First-principles data

PET-OMat-S (machine-learned potential) predicts that Rh2Cu2Zn [R-3m] has a bulk elastic modulus of 161 GPa. MACE-MPA-0+D3(BJ) (machine-learned potential) gives In2SnSi3O11 [P1] a bulk elastic modulus of 78 GPa. PBEsol gives Sc4CSeS2 [Cmme] a bulk elastic modulus of 107 GPa. PET-MAD-S 1.6 (machine-learned potential) gives wurtzite ZnPo a bulk elastic modulus of 42 GPa. EAM (force field) gives Fe3Co3Pd4 [P3m1] a bulk elastic modulus of 162 GPa. MACE-MPA-0 (machine-learned potential) predicts that CaFeOTe [Cmcm] has a bulk elastic modulus of 56 GPa. MACE-MPA-0 (machine-learned potential) predicts that LaInH6 [R-3m] (remark: doubtful: the cell is unstable against strain in DFT) has a bulk elastic modulus of 57 GPa. PET-OMat-S (machine-learned potential) predicts that Mo4RhPt [F-43m] has a bulk elastic modulus of 220 GPa. r2SCAN gives NbTaCo3Ir [R3m] (remark: doubtful) a bulk elastic modulus of 230 GPa. PBEsol predicts that ZrRhGa [P-62m] has a bulk elastic modulus of 162 GPa. PET-OMat-S (machine-learned potential) predicts that CrAs2 [Pnnm] (remark: not the ground state) has a bulk elastic modulus of 110 GPa. MACE-MPA-0 (machine-learned potential) predicts that Nb5IrGa2 [I4/mmm] has a bulk elastic modulus of 167 GPa. MACE-MPA-0 (machine-learned potential) predicts that BaSc2Al2O7 [P63/m] (at 4.5 GPa) has a bulk elastic modulus of 143 GPa. HISS predicts that Zr2CoRuSi2 [C2/m] has a bulk elastic modulus of 205 GPa. HSE06 predicts that Sr4Zn [I4/mmm] has a bulk elastic modulus of 15 GPa. PBEsol gives BaCa3S4 [Cmmm] a bulk elastic modulus of 57 GPa. SevenNet-0 (machine-learned potential) predicts that Zn3CdIr4Rh4Al4 [P-43m] has a bulk elastic modulus of 204 GPa. PET-OMat-S (machine-learned potential) gives Ba8Cu3Au3Zn2 [P1] a bulk elastic modulus of 22 GPa. EAM (force field) gives CoCu2Al2 [I4/mmm] a bulk elastic modulus of 94 GPa. PBEsol gives CoNi2Al3 [P4/mmm] (on the lattice of CoNi2Ga3) (remark: doubtful: two programs disagree under PBEsol) a bulk elastic modulus of 169 GPa. PET-OMat-S (machine-learned potential) gives In4P2BiSb [Pmm2] a bulk elastic modulus of 42 GPa. r2SCAN predicts that Mo4Mn5CrCo2 [C2/m] has a bulk elastic modulus of 298 GPa. rigid-ion Morse (force field) gives Ba2SrSn3O9 [Cmmm] a bulk elastic modulus of 154 GPa. Experiment gives CdO (Fm-3m) a bulk modulus of 150 GPa (powder, high-pressure X-ray diffraction). LDA+U gives CdO [Fm-3m] a bulk elastic modulus of 163 GPa. PET-OMat-S (machine-learned potential) predicts that TaNbMn2Cr2 [Imm2] has a bulk elastic modulus of 211 GPa. MACE-MPA-0 (machine-learned potential) predicts that Pd6Pt [C2/m] (on the lattice of Rh6Pt) has a bulk elastic modulus of 250 GPa. PET-OMat-S (machine-learned potential) gives MnPt7 [R-3m] a bulk elastic modulus of 198 GPa. SevenNet-0 (machine-learned potential) gives Rb2MgF2I2 [I4/mmm] a bulk elastic modulus of 13 GPa. MACE-MPA-0 (machine-learned potential) gives Li5RhO4 [C2/m] a bulk elastic modulus of 78 GPa. PET-OMat-S (machine-learned potential) predicts that Pb2SiGe2 [R3m] has a bulk elastic modulus of 40 GPa. PBEsol gives Rb4Mg2SnSi [Amm2] a bulk elastic modulus of 14 GPa. PBEsol gives MgLi2SiTe4 [I-42m] a bulk elastic modulus of 29 GPa.